Calculated properties

When HfSiC2 [R3m] (same cell size and shape as TiSiC2) is calculated with PBE, the theoretical band gap is 1.20 eV.
We ran PBE on Ga3Pt2 [P-3m1] (+1.5% biaxial strain parallel to (0001), zero out-of-plane strain) and found that its density of states within about 0.2 eV of the Fermi level is 0.226 states/eV per atom.
We ran PBEsol on tin(II) tungstate [I41md] and found that its highest zone-centre vibration of the computed cell is 709.1 cm⁻¹.
We ran PBEsol on Al3PAs2 [P3m1] (+1% biaxial strain in the (10-10) plane) and found that its hole mass (harmonic mean over directions) is 0.273 m_e, its energy relative to the unstrained cell is 2.010 meV/atom and its mean in-plane stress, positive in tension is 1.471 GPa.
When LiC [Immm] (+0.8% biaxial strain in the (001) plane) is calculated with PBEsol, the bulk modulus is 42 GPa. Measurements on unstrained LiC (Immm) find a bulk modulus of 39 GPa (powder, synchrotron XRD in a diamond anvil cell).
We ran LDA on cubic barium difluoride [Fm-3m] and found that its theoretical smallest direct gap is 6.934 eV. When it is measured, the smallest direct gap is 11.0 eV (fluorite, single crystal, Γ15-Γ1 interband transition, above exciton peak, reflection spectra).
When corundum-type gallium sesquioxide (under an applied pressure of 3 GPa) is calculated with PBEsol (remark: without LO-TO splitting), the top optical phonon is 684 cm⁻¹. In the lab, Ga2O3 (corundum, R-3c) shows a highest zone-centre phonon of 686.7 cm⁻¹ (film, Raman scattering).
When Ti3AlC [Pm-3m] is calculated with PBEsol, the energy of formation is -0.65 eV per atom.
We ran PET-OMAD-S (machine-learned potential) on MgNaSb [P4/nmm] and found that its bulk modulus is 27 GPa.
We ran PBE+D3(BJ) on AlInPAs [P3m1] (+1.5% biaxial strain parallel to (0001), zero out-of-plane strain) and found that its energy relative to the unstrained cell is 5.490 meV/atom and its mean in-plane stress, positive in tension is 2.331 GPa.
When AlPtLi2 [F-43m] is calculated with PET-OMAD-S (machine-learned potential), the volume is 13.4 Å³ per atom. Experiment gives it a volume of 13.47 Å³/atom (diffraction).
When ordered ZnSe0.5Te0.5 [P-4m2] is calculated with PET-OMAD-S (machine-learned potential), the shear modulus (Hill average) is 25.34 GPa, the Young's modulus (Hill average) is 65.92 GPa, the elastic constant C11 is 98.26 GPa, the elastic constant C12 is 24.35 GPa, the elastic constant C13 is 43.66 GPa and the elastic constant C33 is 76.49 GPa.
We ran PET-OMAD-S (machine-learned potential) on AlB3P4 [P-43m] and found that its energy of formation is -0.22 eV per atom.
We ran PBEsol on antifluorite sodium monoxide ([001] axis strained uniaxially by -3%) and found that its density is 2.472 g/cm³, its mean distance to the nearest neighbour is 2.383 Å, its shortest distance from Na to its first shell of neighbours is 2.383 Å, its longest distance from Na to its first shell of neighbours is 2.383 Å and its mean transverse strain is 0.497 %. As measured, unstrained Na2O (Fm-3m) has a density of 2.395 g/cm³.
When WZrN [P4/nmm] is calculated with PET-MAD-S 1.6 (machine-learned potential), the energy of formation is -0.27 eV per atom.
We ran r²SCAN on CuPt3 [Pm-3m] (same cell size and shape as Au3Cu) and found that its mean Fermi velocity is 3.662 10⁵ m/s.
We ran LDA on HgCu2Ni [P4/mmm] and found that its energy of formation is 0.06 eV per atom.
When VTaN [P4/nmm] is calculated with r²SCAN, the energy of formation is -1.00 eV per atom.
We ran revPBE on Ti4CN3 [Pm-3m] and found that its density of states within about 0.2 eV of the Fermi level is 0.375 states/eV per atom.
When ordered Sn0.5Si0.5O2 [Cmmm] is calculated with HSE03, the theoretical smallest direct gap is 3.693 eV.
We ran PBEsol on InNaSe2 [R-3m] (under an applied pressure of 2 GPa) and found that its lattice constant a is 3.926 Å, its lattice constant c is 20.47 Å, its density is 5.392 g/cm³, its mean distance to the nearest neighbour is 2.789 Å, its shortest distance from Na to its first shell of neighbours is 2.941 Å and its longest distance from Na to its first shell of neighbours is 2.941 Å. As measured, InNaSe2 (CsCl2I type, R-3m) at ambient pressure has a = 3.972, c = 20.89 Å.
We ran PBE on titanium(III) nitride (same cell size and shape as TiC) and found that its theoretical band gap is 0.00 eV. In the lab, unstrained TiN (rock-salt (B1), Fm-3m) shows a band gap of 0 eV (a metal, no gap).
When BeZnS2 [P3m1] (+3% uniaxial strain along [0001], other dimensions held) is calculated with PBEsol, the hole mass (harmonic mean over directions) is 0.527 m_e, the energy relative to the unstrained cell is 8.228 meV/atom and the uniaxial stress, positive in tension is 5.349 GPa.
We ran PBEsol on NbHf2CN2 [P3m1] and found that its energy of formation is -1.45 eV per atom.